Calculated properties

| Crystal | Space group | Case | Method | Remark | Result | experimental value |
|---|---|---|---|---|---|---|
| B2 PdCu | - | external pressure of 3 GPa | revPBE | - | volume 14 Å³/atom | PdCu (Pm-3m) at ambient pressure: volume = 13.34 Å³/atom (diffraction) |
| FeGa2Te4 | P-42m | +2% biaxial strain in the (001) plane | r²SCAN | not the ground state | density of states within about 0.2 eV of the Fermi level 0.039 states/eV per atom; spin polarisation near the Fermi level -34.05 %; largest spin moment on one atom 3.257 μB | - |
| tetragonal ZrWN<sub>2</sub> | #123 | - | GGA-PBEsol | - | volume 11 Å³/atom | - |
| ordered W<sub>0.5</sub>Mo<sub>0.5</sub>Se<sub>1.5</sub>Te<sub>0.5</sub> | - | nanosheet | optB88-vdW | doubtful: it includes the strain energy of another functional's geometry | formation energy -0.3 eV/atom | - |
| Pd | Fm-3m | - | GGA-PBEsol | - | volume 15 Å³/atom | volume = 14.71 Å³/atom (diffraction) |
| hexagonal LiI | - | - | GGA-PBE | - | volume 34 Å³/atom | LiI (Fm-3m): volume = 27.00 Å³/atom (diffraction) |
| TiNbN2 | P4/mmm | -1.6% uniaxial strain along [001] | GGA-PBE | - | calculated band gap 0.0 eV | - |
| tetragonal ZrTi<sub>2</sub>N<sub>3</sub> | #139 | -2% (001) biaxial strain | r²SCAN | - | density of states within about 0.2 eV of the Fermi level 0.364 states/eV per atom; energy relative to the unstrained cell 18.18 meV/atom; mean in-plane stress, positive in tension -14.70 GPa | - |
| tetragonal LiZn<sub>4</sub>PBi<sub>2</sub> | #123 | external pressure of 3 GPa | GGA-PBE | - | calculated band gap 0.0 eV | - |
| monoclinic Na<sub>3</sub>AgH<sub>4</sub>O<sub>4</sub> | #8 | - | PBE+D3(BJ) | - | calculated band gap 1.1 eV | - |
| trigonal La<sub>2</sub>O<sub>2</sub>Se | #164 | - | DFT-LDA | doubtful | mean electron effective mass 0.84 m_e | - |
| trigonal ordered Hg<sub>0.5</sub>Zn<sub>0.5</sub>Se | #156 | - | GGA-PBEsol | doubtful: it includes the strain energy of another functional's geometry | formation energy -0.4 eV/atom | - |
| monoclinic Fe<sub>6</sub>ZnSi | #10 | -1.6% strain applied along the [100] axis | GGA-PBE | - | density of states within about 0.2 eV of the Fermi level 0.636 states/eV per atom; spin polarisation near the Fermi level -1.66 %; largest spin moment on one atom 2.465 μB; energy relative to the unstrained cell 2.965 meV/atom; uniaxial stress, positive in tension -4.926 GPa | - |
| trigonal SnZrS<sub>2</sub>Se<sub>2</sub> | #164 | - | PET-OMat-S+D3(BJ) (machine-learned potential) | without LO-TO splitting | highest zone-center phonon frequency 338 cm-1 | - |
| rhombohedral ordered Ge<sub>0.9</sub>Si<sub>0.1</sub> | #160 | - | DFT-LDA | - | bulk modulus 76 GPa | - |
| orthorhombic SrNbNi<sub>2</sub>Ga<sub>2</sub> | #44 | external pressure of 0.5 GPa | SevenNet-0 (machine-learned potential) | - | volume 18 Å³/atom | - |
| monoclinic Ti<sub>4</sub>TaGa<sub>4</sub>Al | #12 | -2% strain applied along the [001] axis | SevenNet-l3i5 (machine-learned potential) | - | energy relative to the unstrained cell 1.341 meV/atom; uniaxial stress, positive in tension -1.375 GPa | - |
| monoclinic ordered RbCsSe<sub>1.5</sub>S<sub>1.5</sub> | #8 | - | PBE+D3(BJ) | - | volume 33 Å³/atom | - |
| trigonal ZrNb<sub>3</sub>C<sub>2</sub>N<sub>2</sub> | #164 | P-3m1-ordered, unlike-pair fraction 12% | GGA-PBEsol | - | formation energy -1.1 eV/atom | - |
| rhombohedral BaTiO<sub>3</sub> | #160 | - | DFT-LDA | - | mean electron effective mass 0.77 m_e | BaTiO3 (phase not stated): electron mass = 10 m_e (smallest effective mass, slightly oxygen-deficient) |
| orthorhombic ordered Cd<sub>0.4</sub>Hg<sub>0.6</sub>Se<sub>0.2</sub>Te<sub>0.8</sub> | #44 | - | Stillinger-Weber (force field) | - | volume 33 Å³/atom | - |
| monoclinic AlB<sub>2</sub>N<sub>3</sub> | #8 | - | rev-vdW-DF2 | - | lattice constant a 13.03 Å; lattice constant b 2.641 Å; lattice constant c 7.454 Å; density 2.705 g/cm³; mean distance to the nearest neighbour 1.513 Å; β of the conventional cell 119.9 ° | - |
| trigonal MgCdZnO<sub>3</sub> | #156 | - | revPBE | - | hole mass (harmonic mean over directions) 0.571 m_e; shear modulus (Hill average) 30.58 GPa; Young's modulus (Hill average) 83.98 GPa; elastic constant C11 161.2 GPa; elastic constant C12 82.52 GPa | - |
| La4CuCoO8 | Cmmm | - | PBE+U | - | largest spin moment on one atom 2.600 μB | - |
| tetragonal ordered Hf<sub>0.5</sub>Zr<sub>0.5</sub>O<sub>2</sub> | #88 | +4.5% shear deformation between [110] and [001] | PET-OMat-S (machine-learned potential) | - | energy relative to the unstrained cell 0.968 meV/atom; shear stress 0.549 GPa | - |
| TaWTe<sub>4</sub> | - | nanosheet, biaxial in-plane strain ε = +3% | GGA-PBEsol | - | work function 5.0 eV | - |
| rhombohedral ordered In<sub>1.5</sub>Ga<sub>0.5</sub>O<sub>3</sub> | #146 | +3.38% shear deformation between [0001] and [11-20] | PET-MAD-S 1.6+D3(BJ) (machine-learned potential) | - | energy relative to the unstrained cell 3.010 meV/atom; shear stress 2.438 GPa | - |
| zinc-blende ScN | - | - | GGA-PBE | - | volume 15 Å³/atom | ScN (Fm-3m): volume = 10.94 Å³/atom (diffraction) |
| cubic GeCO<sub>4</sub> | #216 | - | SevenNet-l3i5+D3(BJ) (machine-learned potential) | - | lowest optical phonon at the zone centre (negative if imaginary) -243.6 cm⁻¹ | - |
| cubic ordered Mg<sub>0.75</sub>Zn<sub>0.25</sub>O | #221 | - | GGA-PBEsol | - | formation energy -2.5 eV/atom | - |
| hexagonal TaMoTe<sub>4</sub> | #187 | - | r2SCAN+rVV10 | - | density of states within about 0.2 eV of the Fermi level 0.480 states/eV per atom | - |
| alpha-Si<sub>3</sub>N<sub>4</sub> | - | +1% (0001) biaxial strain | GGA-PBEsol | - | energy relative to the unstrained cell 2.986 meV/atom; mean in-plane stress, positive in tension 4.689 GPa | - |